Computed values

When CaVP2O7 [P2_1/c, No. 14] is calculated with r²SCAN+U, the energy of formation is -2.77 eV/atom.
When Eu2Ti2O7 [Fd-3m] is calculated with r²SCAN, the energy of formation is -3.34 eV/atom. Experimentally, it has a formation enthalpy of -3647 kJ/mol (powder, 298.15 K, oxide melt solution calorimetry).
When ScPdCu [I4mm, No. 107] is calculated with r²SCAN, the energy of formation is -0.57 eV/atom.
We ran r²SCAN on KAu4Sn6 [Fddd, No. 70] and found that its energy of formation is -0.21 eV/atom.
When TlBaVF6 [P3m1, No. 156] is calculated with r²SCAN+U, the energy of formation is -3.30 eV/atom.
We ran r²SCAN on Fe5Si3 [Cmmm, No. 65] and found that its energy of formation is -0.21 eV/atom. When Fe5Si3 (P63/mcm) is measured, the formation enthalpy is -245 kJ/mol (298 K).
When La2ScPt3Si4 [P-4m2, No. 115] is calculated with r²SCAN, the energy of formation is -1.14 eV/atom.
When Ba3Zn2(BO3)3F [Pnma] is calculated with r²SCAN, the energy of formation is -2.77 eV/atom.
We ran r²SCAN on Mg5PdCu4 [P4/mmm] and found that its energy of formation is -0.19 eV/atom.
We ran r²SCAN on LaRuSn3 [Pm-3n, No. 223] and found that its energy of formation is -0.56 eV/atom.
When Sc5Se8 [C2/m] is calculated with r²SCAN+rVV10, the energy of formation is -1.82 eV/atom.
When Na3TlY2O6 [C2/m] is calculated with r²SCAN, the energy of formation is -2.41 eV/atom.
We ran r²SCAN+rVV10 on Sr6As3P [P2_1/c, No. 14] and found that its energy of formation is -1.28 eV/atom.
When Fe5Pt6Ga [Immm, No. 71] is calculated with r²SCAN, the energy of formation is -0.40 eV/atom.
When PaHICl [R3m, No. 160] is calculated with r²SCAN+rVV10, the energy of formation is -1.27 eV/atom.
When C10H7F3N2O2S [P-1, No. 2] is calculated with r²SCAN+rVV10, the energy of formation is -0.36 eV/atom.
We ran r²SCAN on Ti3Sn2O10 [Cmm2, No. 35] and found that its energy of formation is -2.71 eV/atom.
When CuAgZn2 [P4/mmm, No. 123] is calculated with r²SCAN, the energy of formation is -0.03 eV/atom.
When Ru2Zn2P [P4/mbm, No. 127] is calculated with r²SCAN, the energy of formation is -0.31 eV/atom.
When Pd2InSi [Pmmn, No. 59] is calculated with r²SCAN, the energy of formation is -0.53 eV/atom.
When Y2Ni4GeSb3 [P-4m2, No. 115] is calculated with r²SCAN, the energy of formation is -0.65 eV/atom.
When CaZn6Al [P4/mmm] is calculated with r²SCAN, the energy of formation is -0.12 eV/atom.
When La2CrB10 [Pbam, No. 55] is calculated with r²SCAN, the energy of formation is -0.56 eV/atom.
When KCaPu2Br8 [P2/m, No. 10] is calculated with r²SCAN+rVV10, the energy of formation is -2.00 eV/atom.